Calculated properties

[DFT-LDA] HfTaW in Imma: average volume per atom = 18.2 Å³ per atom
[DFT (PBEsol)] ordered BaGa2Te1.5Se2.5 in Pm, No. 6: electron effective mass m* = 0.32 mₑ
[r2SCAN meta-GGA] V5Pt in Cmmm, No. 65: lowest ω_opt(Γ) (< 0 if imaginary) = 134.2 cm⁻¹
[DFT (PBEsol)] GeTiO4 in C222_1, No. 20: lowest ω_opt(Γ) (< 0 if imaginary) = -28.44 cm⁻¹
[HSE06 hybrid DFT] ZrPd2Cu in I4/mmm: average volume per atom = 15.5 Å³ per atom
[DFT (PBEsol)] SrLaAsS in R3m, +5.4% shear strain between [11-20] and [0001]: calculated minimum direct band gap = 0.815 eV
[PET-MAD-S 1.6 (machine-learned potential)] Al4AsSbBi2 in P2/m: lowest ω_opt(Γ) (< 0 if imaginary) = 29.95 cm⁻¹
[r2SCAN+D4] Ga4AlP3As2 in Imm2 (remark: doubtful: it includes the strain energy of another functional's geometry): formation energy = -0.52 eV/atom
[r2SCAN meta-GGA] Li4OI2 in I4/mmm, No. 139 (remark: doubtful): direction-averaged hole mass mh (harmonic mean) = 1.636 mₑ
[vdW-DF-C09] Ti2SSeTe2 in P3m1, -3.6% biaxial strain in the (0001) plane: lowest ω_opt(Γ) (< 0 if imaginary) = 25.18 cm⁻¹
[evGW0@r2SCAN] Sc2AlN3 in C2/c, No. 15: calculated minimum direct band gap = 2.867 eV
[DFT (PBEsol)] Mg5SSe4 in Immm, +2.4% uniaxial strain along [010] (remark: without LO-TO splitting): maximum zone-center phonon frequency (no LO-TO splitting) = 319 cm⁻¹
[HSE06 hybrid DFT] ScZrF6 in Fm-3m: Hill-averaged Poisson ratio = 0.364
[r2SCAN meta-GGA] KYPo2 in P6_3/mmc, No. 194 (remark: without LO-TO splitting): maximum zone-center phonon frequency (no LO-TO splitting) = 173 cm⁻¹
[HISS] PbZn3Se3Te in Pmm2, No. 25: calculated band-gap energy = 1.64 eV
[r2SCAN meta-GGA] NaTl4Br3I2 in C2/m: direction-averaged hole mass mh (harmonic mean) = 1.014 mₑ
[HSE06 hybrid DFT] Ti4RuPd in P4/mmm, -1% biaxial strain in the (001) plane: average volume per atom = 15.3 Å³ per atom
[DFT (PBEsol)] RbCdYBr5Cl in P1, +1% uniaxial strain along [001]: calculated band-gap energy = 3.36 eV
[MACE-MPA-0 (machine-learned potential)] YScCu in P4/nmm, No. 129: formation energy = -0.16 eV/atom
[HSE06 hybrid DFT] CsK2OI in P4/mmm: formation energy = -1.26 eV/atom
[BEEF-vdW] Fe2IrZn in P4/mmm, No. 123: average volume per atom = 13.3 Å³ per atom
[DFT (PBEsol)] CdTiWO6 in P312, No. 149 (remark: without LO-TO splitting): maximum zone-center phonon frequency (no LO-TO splitting) = 784 cm⁻¹
[r2SCAN meta-GGA] cubic BaFeO3 in Pm-3m, at 3 GPa: lattice parameter a = 3.916 Å, density ρ = 6.670 g/cm^3, ⟨dNN⟩ = 2.120 Å, shortest Ba–neighbor distance in the first coordination shell = 2.769 Å, longest Ba–X distance (X = first-shell neighbor) = 2.769 Å, relative volume variation = -1.786 %; vs measured: BaFeO3 (cubic perovskite, Pm-3m) at ambient pressure: a = 3.97 Å (powder); BaFeO3 (perovskite type) at ambient pressure: density = 6.303 g/cm³ (X-ray cell volume)
[HSE06 hybrid DFT] TiWSi2C4 in P3m1, No. 156: formation energy = 0.04 eV/atom